First-principles data

Crystal & Space group & System & Theory & Remark & Result & measured \\
\hline
Sc8Te7S5 & C2 & on the lattice of Sc8Se7S5 & BEEF-vdW & - & D(E) averaged from about 0.4 eV below to about 0.4 eV above E_F 0.118 states/eV per atom & - \\
BaRuTe & P-6m2 & - & PET-OMat-S (machine-learned potential) & - & E_form -0.37 eV/atom & - \\
Fe2Ni3Ag & P4/mmm & - & MS1 & - & mean atomic volume 12.0 Å³ per atom & - \\
LaCuGa2 & R-3m & using the LaAuGa2 cell parameters & PET-OMAD-S (machine-learned potential) & without LO-TO splitting & ω_max(Γ) 160 cm⁻¹ & - \\
Ir3CuAl4 & P4/mmm & - & r2SCAN+SOC & - & computed E_gap 0.00 eV & - \\
Pb2In2O5 & P4/mmm & using the Ba2In2O5 cell parameters & AM05 & - & computed lowest direct bandgap 0.932 eV & - \\
Au2In3Sn & P-4m2 & - & HSE06 & - & D(E) averaged from about 0.2 eV below to about 0.2 eV above E_F 0.327 states/eV per atom & - \\
Ba2ScSbO6 & Fm-3m & - & PBEsol & - & ε_s 23.0 & Ba2ScSbO6 (tetragonal): static permittivity = 24.3 (at 1 MHz) \\
YNi2SiP & Fmm2 & - & r2SCAN+rVV10 & - & computed E_gap 0.00 eV & - \\
ordered YSe0.5S0.5 & R3m & - & PBEsol & without LO-TO splitting & ω_max(Γ) 324 cm⁻¹ & - \\
ZnC4H4Se3S & P1 & - & PBEsol & - & average electronic part of the relative permittivity 4.343; directionally averaged long-wavelength refractive index 2.084 & - \\
HfNb2S6 & P-31m & - & rVV10 & - & elastic stiffness c33 52.73 GPa; elastic stiffness c44 13.83 GPa; polycrystalline Poisson's ratio ν (Hill average) 0.236 & - \\
TiRu2PtAl2 & Cmmm & - & PBEsol & - & G_VRH 117.7 GPa; VRH-averaged elastic modulus E 300.4 GPa; polycrystalline Poisson's ratio ν (Hill average) 0.276; longitudinal sound velocity v_l (polycrystalline) 6.157 km s⁻¹; S-wave velocity of the polycrystalline material 3.426 km s⁻¹; Debye temperature Θ_D from the average sound velocity 473.9 K & - \\
Mg3BN3 & P4/mmm & - & HSE06 & - & mean atomic volume 10.6 Å³ per atom & Mg3BN3 (P63/mmc): volume = 12.46 Å³/atom (diffraction) \\
CGe7 & P3m1 & - & PET-MAD-S 1.6 (machine-learned potential) & - & G_VRH 47.72 GPa; VRH-averaged elastic modulus E 118.7 GPa; elastic stiffness c11 140.0 GPa; elastic stiffness c12 48.59 GPa; elastic stiffness c13 34.85 GPa; elastic stiffness c33 179.2 GPa & - \\
Pd5SiP & P4/mmm & - & BLYP & - & D(E) averaged from about 0.2 eV below to about 0.2 eV above E_F 0.493 states/eV per atom & - \\
CuAuZnPbSe4 & I-4 & - & r2SCAN & without LO-TO splitting & ω_max(Γ) 202 cm⁻¹ & - \\
La2CuOsSi6 & Amm2 & - & PBEsol & - & D(E) averaged from about 0.4 eV below to about 0.4 eV above E_F 0.338 states/eV per atom; G_VRH 60.16 GPa; VRH-averaged elastic modulus E 153.9 GPa; largest normal-mode wavenumber at the simulation cell's Brillouin-zone center 412.6 cm⁻¹; ΔE_mix vs. I4mm LaCuSi3 and I4mm LaOsSi3 -21.30 meV atom⁻¹; polycrystalline Poisson's ratio ν (Hill average) 0.279 & - \\
Cs6Au4BrCl & I4/mmm & - & r2SCAN & - & unit-cell edge length a 6.014 Å; lattice parameter c 25.77 Å; crystallographic density D_x 6.062 g/cm³; mean nearest-neighbour (NN) spacing 3.676 Å & - \\
YSi2 & P6/mmm & - & HSE06 & without LO-TO splitting & ω_max(Γ) 419 cm⁻¹ & - \\
MgZn2Se3 & Imm2 & - & AM05 & - & m_e* 0.13 m_0 & - \\
ordered Mg0.5Cd0.5SiP2 & I-4 & - & PBEsol & - & ε_s 12.2 & - \\
Ag2HgGeS4 & I-42m & - & PBEsol & - & bulk modulus 66 GPa & - \\
ordered ZnS0.25Se0.25Te0.5 & Cm & uniaxial strain ∥ [010]: +3%, transverse dimensions constant & r2SCAN & - & wavenumber of the lowest-lying optical phonon at the Brillouin zone centre (negative if imaginary) 51.87 cm⁻¹ & - \\
tetradymite-type Sb2SeTe2 & R-3m & +2.25% shear strain between [1-100] and [0001] & PET-OMAD-S+D3(BJ) (machine-learned potential) & without LO-TO splitting & ω_max(Γ) 176 cm⁻¹ & unstrained Sb2SeTe2 (rhombohedral tetradymite-type, R-3m): highest zone-centre phonon = 168 cm⁻¹ (300 K, polarised micro-Raman) \\
K2Li2PtO4 & C2/m & uniaxial strain ∥ [001]: +1%, transverse dimensions constant & HSE06 & - & mean nearest-neighbour (NN) spacing 2.071 Å; d_min(O–first shell) 1.836 Å; longest O bond length in the first coordination shell 2.069 Å & - \\
Ti3Ge2Si4 & C222 & - & r2SCAN & - & E_form -0.45 eV/atom & - \\
Cd5ZnSeS3Te2 & Cm & (010) biaxial strain, ε_∥ = -3%, ε_⊥ = 0 & HISS+SOC & - & computed E_gap 1.82 eV & - \\
TiIrPtFe & Pmmm & - & r2SCAN & doubtful & mean atomic volume 14.2 Å³ per atom & - \\
Cu2HgZrSe2Te2 & Fmm2 & +1% biaxial strain in the (100) plane & r2SCAN & without LO-TO splitting & ω_max(Γ) 251 cm⁻¹ & - \\
cubic inverse perovskite Ca3GeO & - & - & r2SCAN & - & mean atomic volume 20.8 Å³ per atom & volume = 21.14 Å³/atom (diffraction) \\
Tl4SiGe3P4 & Cm & - & PBEsol & without LO-TO splitting & ω_max(Γ) 356 cm⁻¹ & - \\